According to r²SCAN, BaAu₂SnS₂Se₂ (#5) has a computed band gap E_g of 1.15 eV.
According to r²SCAN, CdZn₅Se₂Te₄ (#156) has a computed band gap E_g of 1.15 eV.
According to PBEsol, In₃B₂As₄Sb (#160) (keeping the Ga₃B₂As₄Sb lattice) has a computed band gap E_g of 0.00 eV.
At the HSE06 level, Na₂PbI₄ (#65) (+2.4% biaxial strain parallel to (001)) shows a computed band gap E_g of 3.70 eV.
At the MS2 level, PbGe₃Si₂N₈ (#160) shows a computed band gap E_g of 1.89 eV.
At the HSE06+D3(BJ) level, Pt₄S₃Se₅ (#156) (+2% biaxial strain parallel to (0001)) shows a computed band gap E_g of 0.00 eV.
According to DD-r2SCANH, Ga₃B₄P₇ (#119) (at 3 GPa) has a computed band gap E_g of 1.07 eV.
At the rev-vdW-DF2 level, Ag2AlGaS2Te2 (P1) shows a computed band gap E_g of 0.81 eV.
At the PBEsol level, MgCd₃STe₃ (#38) shows a computed band gap E_g of 0.54 eV.
According to DD-r2SCANH, lithium hexafluorotitanate (#162) (shear strain of +3.38% between the [0001] and [1-100] directions) has a computed band gap E_g of 9.91 eV.
According to TM, SnCSi (#44) (+1.2% biaxial strain parallel to (001)) has a computed band gap E_g of 0.00 eV.
At the GW (G₀W₀@r2SCAN) level, Na₂AgSb (#63) shows a computed band gap E_g of 1.00 eV.
According to PBEsol, Y₃IrCu₂Al₃ (#189) has a computed band gap E_g of 0.00 eV.
At the HSE06 level, In₄AlPAs₄ (#160) (-3% [11-20] uniaxial strain, lateral dimensions fixed) shows a computed band gap E_g of 0.95 eV.
At the HSE06 level, Cu3Au-type Pt₃In (uniaxial [001] strain of +2.4%) shows a computed band gap E_g of 0.00 eV. In experiments on unstrained Pt3In (Cu3Au type, Pm-3m), the band gap is 0 eV (a metal, no gap).
According to PBEsol+DMFT, SrRhGe3 (I4mm) (at 5 GPa) has a computed band gap E_g of 0.00 eV.
At the HISS level, Ta₂MoCN₂ (#6) shows a computed band gap E_g of 0.00 eV.
At the HSE06 level, Au₆LiAg (#65) (+1.5% [010] uniaxial strain, lateral dimensions fixed) shows a computed band gap E_g of 0.00 eV.
According to HSE06, TaNb₃Au₂ (#38) (keeping the TaMo₃Au₂ lattice) has a computed band gap E_g of 0.00 eV.
According to HSE06, MgCdZnS₃ (#160) has a computed band gap E_g of 2.87 eV.
At the HSE06+D3(BJ) level, BiSbAs₂ (#160) (uniaxial [1-100] strain of -1%) shows a computed band gap E_g of 0.00 eV.
At the HSE06 level, Zr3Ti6C2N (C2/m) shows a computed band gap E_g of 0.00 eV.
At the HSE06 level, Zn₂GaPN₄ (#82) shows a computed band gap E_g of 3.89 eV.
At the r2SCAN+SOC level, WTaCu₂ (#187) shows a computed band gap E_g of 0.00 eV.
At the HSE06 level, barium zirconate (#140) shows a computed band gap E_g of 4.73 eV. In experiments on BaZrO3 (cubic perovskite, Pm-3m), the band gap is 5.33 eV.
According to HSE06, Pd₅In (#187) has a computed band gap E_g of 0.00 eV.
At the r²SCAN level, SrInClBr₂ (#11) shows a computed band gap E_g of 3.25 eV.
According to AM05, fluorite-type AuIn₂ (biaxially strained by +1% in the (110) plane, cell otherwise fixed) has a computed band gap E_g of 0.00 eV. Measurements on unstrained AuIn2 (Fm-3m) find a band gap of 0 eV (a metal, no gap).
According to HSE06@PBE, KSrCO₃F (#187) (-3% biaxial strain parallel to (0001)) has a computed band gap E_g of 6.05 eV. In the lab, unstrained KSrCO3F (P-6m2) shows an optical gap of 6.36 eV (single crystal, UV transmission cut-off wavelength).
At the vdW-DF3-opt2 level, D022 tantalum trialuminide (-1.5% biaxial strain parallel to (100)) shows a computed band gap E_g of 0.00 eV. In the lab, unstrained TaAl3 (I4/mmm) shows a band gap of 0 eV (metallic, no gap).
At the GW (G₀W₀@PBEsol) level, ZnSc2HfO6 (R-3) shows a computed band gap E_g of 6.32 eV.
According to HSE06, BaSbO3 (C2/m) has a computed band gap E_g of 1.61 eV. As measured, BaSbO3 (breathing-distorted cubic perovskite, Fm-3m) has a smallest direct gap of 2.54 eV (powder, 300 K, diffuse reflectance spectroscopy).